First-principles data

Mn2Ni4InSb (R-3m) was studied in PBE, where its DOS within ~0.2 eV of EF equals 0.643 states/eV per atom, its spin polarisation in the vicinity of the Fermi level equals -27.96 % and its maximum site-projected spin moment equals 3.606 μB.
Within GW (G0W0 from PBE), rhombohedral InGaSe2 (R3m) is found to have a calculated electronic band gap of 1.11 eV.
Within WC, tetragonal SrCaPI (P4/mmm) is found to have an average volume per atom of 30.2 Å3/atom.
Within PBE, MnP-type nickel monosilicide (Pnma) (-2% biaxial strain parallel to (001)) is found to have an a-axis lattice constant of 5.042 Å, a b of 3.322 Å, a lattice constant c of 5.727 Å, a volumetric mass density of 6.009 g cm⁻³, an average nearest-neighbour interatomic distance of 2.273 Å and a min. Ni–1NN distance of 2.273 Å. Measurements on NiSi (Pnma) find a = 5.173, b = 3.338, c = 5.605 Å (diffraction, on the paper's own axes). Measurements on unstrained NiSi (Pnma) find a density of 5.93 g/cm³.
trigonal Ga3PAs2 (P3m1) was studied in PBEsol, where its speed of sound (shear waves, polycrystal) equals 3.057 km/s and its Debye temperature derived from elastic moduli equals 361.5 K.
tetragonal niobium monophosphide (I41md) was studied in rSCAN, where its average volume per atom equals 16.1 Å3/atom.
Within PBE0+D3(BJ), HfPtS4 (P2/m) (+1.6% biaxial strain in the (001) plane, other dimensions held) is found to have a calculated electronic band gap of 2.00 eV.
A free-standing 2D crystal of Sn3PbS2Se2 (in-plane strain: -1.5%, biaxial) was studied in PBEsol, where its energy relative to the unstrained structure equals 4.249 meV per atom and its average in-plane stress σ2D (+ tensile, − compressive) equals -1.019 N/m.